r2SCAN meta-GGA predicts that Ca2Zn5Al3 (P-4m2) has a mean atomic volume of 19 Å^3/atom.
r2SCAN meta-GGA gives KLiCu2Te2 (C2/m) a mean atomic volume of 24 Å^3/atom.
r2SCAN meta-GGA gives Nb6VAl (Cmmm, #65) a mean atomic volume of 17 Å^3/atom.
r2SCAN meta-GGA predicts that NiTi2Te4 (C2/m) has a mean atomic volume of 23 Å^3/atom.
r2SCAN meta-GGA predicts that TlCu2O2 (Imma, #74) has a mean atomic volume of 15 Å^3/atom. Experiment gives it a volume of 14.99 Å³/atom (diffraction).
r2SCAN meta-GGA predicts that Ac(CN2)Br (P21/m, #11) has a mean atomic volume of 18 Å^3/atom.
r2SCAN meta-GGA gives Hf6Si2P (P-62m, #189) a mean atomic volume of 18 Å^3/atom.
r2SCAN+rVV10 gives PuHCl2 (R3m, #160) a mean atomic volume of 21 Å^3/atom.